Simulation summary

MgZnSe2 (space group Pmma, orthorhombic) / PBEsol (remark: without LO-TO splitting) / highest Γ-point phonon frequency: 321 1/cm
ScSeF (space group C2/m, monoclinic), (001) in-plane biaxial strain of +1.5% / rVV10 (remark: without LO-TO splitting) / highest Γ-point phonon frequency: 369 1/cm
Mo2SSe2Te (space group R3m, rhombohedral), (0001) in-plane biaxial strain of -2.4% / MACE-MPA-0+D3(BJ) (machine-learned potential) (remark: without LO-TO splitting) / highest Γ-point phonon frequency: 420 1/cm
B33 HfNi / PBEsol (remark: without LO-TO splitting) / highest Γ-point phonon frequency: 227 1/cm
Ba4PBiO (space group I4mm, tetragonal), sheared by +1.5% between the [100] and [001] axes / SevenNet-l3i5+D3(BJ) (machine-learned potential) (remark: without LO-TO splitting) / highest Γ-point phonon frequency: 259 1/cm
Ga5P3Sb2 (space group R3m, rhombohedral), (11-20)-plane biaxial strain: +3%, cell clamped out of plane / r²SCAN (remark: without LO-TO splitting) / highest Γ-point phonon frequency: 336 1/cm
B-type Sc2O3 (space group C2/m), +0.75% uniaxial strain along [001] / PBEsol (remark: without LO-TO splitting) / highest Γ-point phonon frequency: 668 1/cm [expt.: unstrained Sc2O3 (Ia-3): highest zone-centre phonon = 669 cm⁻¹ (powder, Raman)]
CdPbSn2Te4 (space group P2/m), on the lattice of MgPbSn2Te4 / PET-OMAD-S (machine-learned potential) (remark: without LO-TO splitting) / highest Γ-point phonon frequency: 119 1/cm
MgSnO3 (space group P21/m, monoclinic) / rVV10 (remark: without LO-TO splitting) / highest Γ-point phonon frequency: 709 1/cm
SrZnSi (space group P63/mmc, hexagonal) / MACE-MPA-0 (machine-learned potential) (remark: without LO-TO splitting) / highest Γ-point phonon frequency: 232 1/cm
RbTlI2 (space group R3m) / r²SCAN (remark: without LO-TO splitting) / highest Γ-point phonon frequency: 80 1/cm
BaSr3SbBr5 (space group Imm2, orthorhombic), (010) in-plane biaxial strain of -1.6% / PBEsol (remark: without LO-TO splitting) / highest Γ-point phonon frequency: 160 1/cm